Calculated properties

Within r²SCAN+rVV10, Y2RuNiZn (space group Imm2) is found to have an average volume per atom of 18.8 A^3/atom.

Within HSE06, CaMgSbH (space group P4/nmm) is found to have an average volume per atom of 21.0 A^3/atom.

Within LC-ωPBE, BeZnSi<sub>2</sub>SbP<sub>3</sub> (space group P1) is found to have an average volume per atom of 18.9 A^3/atom.

GaB (space group R3m) was studied in MS-PBEl, where its average volume per atom equals 12.2 A^3/atom.

Within PET-OMAD-S (machine-learned potential), AgAlSiTe3Se (space group P1) is found to have an average volume per atom of 28.2 A^3/atom.

Within SCAN, GaAl2P2Sb (space group I-4m2) (at 1 GPa) is found to have an average volume per atom of 22.8 A^3/atom.

PdAuIn4 (space group P4/mmm) was studied in PET-OMat-S (machine-learned potential), where its average volume per atom equals 23.6 A^3/atom.

orthorhombic-II HfO<sub>2</sub> (uniaxial strain ∥ [010]: -3%) was studied in r2SCAN, where its average volume per atom equals 9.8 A^3/atom. In the lab, unstrained HfO2 (P21/c) shows a volume of 11.53 Å³/atom (diffraction).

Within PET-OMAD-S (machine-learned potential), MoC (space group Cmcm) is found to have an average volume per atom of 11.0 A^3/atom.

CaZn2Ge2 (space group C2/m) was studied in MACE-MPA-0 (machine-learned potential) (remark: doubtful), where its average volume per atom equals 19.6 A^3/atom. Measurements on CaZn2Ge2 (I4/mmm) find a volume of 19.23 Å³/atom (diffraction).

Within PBEsol, Rb<sub>2</sub>NaScCl<sub>6</sub> (space group Fm-3m) is found to have an average volume per atom of 27.3 A^3/atom.

TaGa (space group Cmmm) was studied in r²SCAN+rVV10, where its average volume per atom equals 16.2 A^3/atom.